ordered ReSe1.5Te0.5, atomically thin sheet by DFT-PBE -> density of states at the Fermi level 0.278 states/eV per atom
tetragonal Ga4P2AsSb (space group No. 82), +1.6% biaxial strain in the (110) plane by GFN1-xTB (tight binding) -> volume 24.8 Å³ per atom
Sn2ZrTiO6 (space group R3m) by MACE-MPA-0 (machine-learned potential) -> volume 14.4 Å³ per atom
cubic PbZrO3 (space group No. 221), on the lattice of PbTiO3 by DFT-PBE -> mean distance to the nearest neighbour 2.148 Å, mean distance from the Zr site to its 6 nearest neighbours 1.983 Å
monoclinic ordered Ta0.5Nb0.5W (space group No. 12), C2/m order with 44% unlike pairs by DFT-PBE -> formation energy -0.06 eV per atom
NiTi (space group P21/m) by DFT-PBEsol -> volume 13.3 Å³ per atom; vs measured: volume 13.64 Å³/atom (diffraction)
trigonal HfTiNbN3 (space group No. 164), -3% uniaxial strain along [0001] by DFT (LDA) -> density of states within about 0.4 eV of the Fermi level 0.387 states/eV per atom
hexagonal ordered Ta0.5Nb0.5N (space group No. 187) by DFT-PBE -> lattice constant a 2.956 Å, lattice constant c 5.783 Å, density 11.45 g/cm³, mean distance to the nearest neighbour 2.235 Å
cubic VS (space group No. 225) by DFT (LDA) (remark: not the ground state) -> volume 13.5 Å³ per atom; vs measured: VS (P63/mmc): volume 14.21 Å³/atom (diffraction)
tetragonal AlHf2TaO8 (space group No. 82) by SCAN -> electron effective mass 1.33 electron masses
trigonal TaSiC2 (space group No. 156) by PET-MAD-S 1.6 (machine-learned potential) -> bulk modulus 213 GPa
TaZrS4 (space group P2/m), on the lattice of TaPtS4 by DFT (LDA) -> density of states within about 0.2 eV of the Fermi level 0.372 states/eV per atom
orthorhombic TaMoCo4Ni2 (space group No. 38), -0.8% biaxial strain in the (010) plane by DFT (LDA) -> volume 11.0 Å³ per atom
Rh2O3(II)-type In2O3 by HSE06+D3(BJ)-ATM -> calculated band gap 2.48 eV; vs measured: In2O3 (Ia-3): band gap 2.8 eV (indirect)
high quartz (SiO2), -2.4% biaxial strain in the (11-20) plane by DFT-PBEsol -> volume 13.5 Å³ per atom; vs measured: unstrained SiO2 (P6222): volume 13.23 Å³/atom (diffraction)
trigonal Hf2MoN3 (space group No. 164), -1.2% biaxial strain in the (0001) plane by LAK -> density of states within about 0.2 eV of the Fermi level 0.441 states/eV per atom
hexagonal ordered Ta0.5Nb0.5C (space group No. 187), at 3 GPa by r2SCAN+rVV10 -> calculated band gap 0.00 eV
tetragonal Nb5Mn4P4 (space group No. 87) by DFT-PBE -> lattice constant a 9.927 Å, lattice constant c 3.582 Å
wurtzite LiCl by DFT (LDA) -> volume 19.1 Å³ per atom; vs measured: LiCl (Fm-3m): volume 17.00 Å³/atom (diffraction)
monoclinic Ti2NbMoS8 (space group No. 12) by LAK -> density of states within about 0.4 eV of the Fermi level 0.436 states/eV per atom
NiAs-type NiBi (space group No. 194), +1.6% biaxial strain in the (11-20) plane by MACE-MPA-0 (machine-learned potential) -> volume 20.3 Å³ per atom
Mo3Ti4N7 (space group C2/m) by optB86b-vdW (remark: doubtful: it includes the strain energy of another functional's geometry) -> formation energy -1.32 eV per atom
monoclinic ordered W0.5Mo0.5O3 (space group No. 12) by PET-OMat-S (machine-learned potential) -> volume 14.1 Å³ per atom
rhombohedral Nb4ZrN5 (space group No. 166), at 6 GPa by SCAN -> density of states within about 0.2 eV of the Fermi level 0.403 states/eV per atom